Computed values

GGA-PBEsol run on Ga6PAs5 (space group P3m1) finished: volume per atom = 22 Å³ per atom
PW91 run on Al3P2As (space group P3m1), -2.4% biaxial strain in the (0001) plane finished: volume per atom = 21 Å³ per atom
GGA-PBE run on Cd5HgTe6 (space group P3m1) finished: volume per atom = 37 Å³ per atom
GGA-PBE run on alpha-PbO2-type SnO2 (space group Pbcn) finished: volume per atom = 12 Å³ per atom; vs experiment: SnO2 (P42/mnm): volume 11.92 Å³/atom (diffraction)
LDA run on Mn3Co (space group Cmmm) finished: volume per atom = 10 Å³ per atom
LDA run on Ge5Si (space group P-62m) finished: volume per atom = 21 Å³ per atom
rev-vdW-DF2 run on MoSeTe (space group P63mc), at 8 GPa finished: volume per atom = 20 Å³ per atom
GGA-PBEsol run on YAlN2 (space group P3m1), (0001) in-plane biaxial strain of -0.8% finished: volume per atom = 14 Å³ per atom
GGA-PBEsol run on ordered BaZr0.5Ti0.5O3 (space group Fm-3m), at a pressure of 6 GPa finished: volume per atom = 13 Å³ per atom
GGA-PBEsol run on InGa2Al3P6 (space group Cm), +1.6% [001] uniaxial strain finished: volume per atom = 21 Å³ per atom
LDA run on AuSbO2 (space group R-3m) finished: volume per atom = 17 Å³ per atom
PBEsol+D3(BJ) run on BeHg2Mg2Te5 (space group R3m) finished: volume per atom = 30 Å³ per atom
PET-OMat-S (machine-learned potential) run on ordered Hf0.5Zr0.5Se2 (space group Pc), (010) in-plane biaxial strain of -1% finished: volume per atom = 23 Å³ per atom
r2SCAN+D3(BJ) run on plattnerite (PbO2) finished: volume per atom = 14 Å³ per atom; vs experiment: volume 13.87 Å³/atom (diffraction)
LDA run on Fe2PtNi (space group Pmm2), -1.5% biaxial strain in the (010) plane finished: volume per atom = 12 Å³ per atom
MACE-MPA-0 (machine-learned potential) run on Na2Mg5Sn3 (space group I4/mmm), (001) in-plane biaxial strain of +2.25% finished: volume per atom = 27 Å³ per atom